Simulation summary

r²SCAN run on LiBC4P4 (P-43m) finished: volume = 28.2 Å³/atom
HSE run on ordered Cs0.5Rb0.5CdP (P4mm, #99), (001) plane strained biaxially by -0.8% finished: lowest optical phonon at the zone centre (negative if imaginary) = 59.80 cm⁻¹
PET-MAD-S 1.6 (machine-learned potential) run on NaInS2 (R3m, #160) finished: elastic constant C44 = 12.59 GPa, Poisson's ratio (Hill average) = 0.305, longitudinal speed of sound in a polycrystal = 4.583 km/s, transverse speed of sound in a polycrystal = 2.429 km/s, elastic Debye temperature = 291.1 K
evGW0@r2SCAN run on 1T-stannic selenide (P-3m1, #164) finished: calculated band gap = 1.41 eV; vs experiment: band gap = 1.31 eV (indirect absorption edge at 5-300 K)
GGA-PBEsol run on SnHg2ZnTe4 (R3m, #160) finished: volume = 35.0 Å³/atom
HSE run on ordered Ca2NCl0.5I0.5 (R-3m, #166) (remark: without LO-TO splitting) finished: highest zone-center phonon frequency = 496 cm-1
GGA-PBEsol run on Na3Sr3AsSb2 (P-62m, #189) finished: formation energy = -0.85 eV/atom
GLLB-SC run on Hf3SSe5 (P3m1, #156) finished: mean electron effective mass = 0.53 m_e
LAK run on Pt6MgAl (Fm-3m) finished: volume = 15.4 Å³/atom
LDA run on BaCa4Cd (P4/mmm, #123) finished: volume = 36.2 Å³/atom
MACE-MPA-0 (machine-learned potential) run on TiCu4Al3 (I4/mmm, #139) (remark: without LO-TO splitting) finished: highest zone-center phonon frequency = 313 cm-1
PBEsol+D4 run on ordered Mg0.5Cd0.5Al2O4 (F-43m, #216) finished: elastic Debye temperature = 659.9 K
HSE run on ordered GaTe0.5Se0.5 (P4mm, #99) finished: bulk modulus = 47 GPa
GGA-PBEsol run on trigonal silver fulminate (AgNCO) finished: static dielectric constant = 6.8
r²SCAN run on Nb2Ru3Al (Cmmm, #65) finished: lattice constant a = 4.366 Å, lattice constant b = 13.20 Å, lattice constant c = 3.113 Å, density = 9.551 g/cm³, mean distance to the nearest neighbour = 2.662 Å
LDA run on BaNiGe (P4/nmm) finished: density of states within about 0.2 eV of the Fermi level = 0.740 states/eV per atom
GGA-PBEsol run on RbKAu4P2 (I-4) finished: volume = 30.5 Å³/atom
GGA-PBEsol run on thortveitite (Sc2Si2O7) (C2/m), +1.5% biaxial strain in the (100) plane finished: volume = 11.6 Å³/atom; vs experiment: unstrained Sc2Si2O7 (C2/m): volume = 11.47 Å³/atom (diffraction)
r²SCAN run on Sc3Ag2Zn (P4/mmm, #123) finished: formation energy = -0.33 eV/atom
GGA-PBEsol run on ordered Cd0.75Zn0.25S0.75Te0.25 (R3m, #160) (remark: doubtful) finished: static dielectric constant = 10.8
MACE-MPA-0 (machine-learned potential) run on MoCrN (P4/nmm) finished: formation energy = -0.31 eV/atom
v2-sregTM run on Sc3Zn2Ga (P-3m1), -1.6% biaxial strain in the (0001) plane finished: density of states within about 0.2 eV of the Fermi level = 0.730 states/eV per atom
GGA-PBEsol run on Y2NiZn (Amm2, #38) (remark: without LO-TO splitting) finished: highest zone-center phonon frequency = 197 cm-1
HSE run on Hg3Zn4Se7 (R3, #146) finished: lowest optical phonon at the zone centre (negative if imaginary) = 33.55 cm⁻¹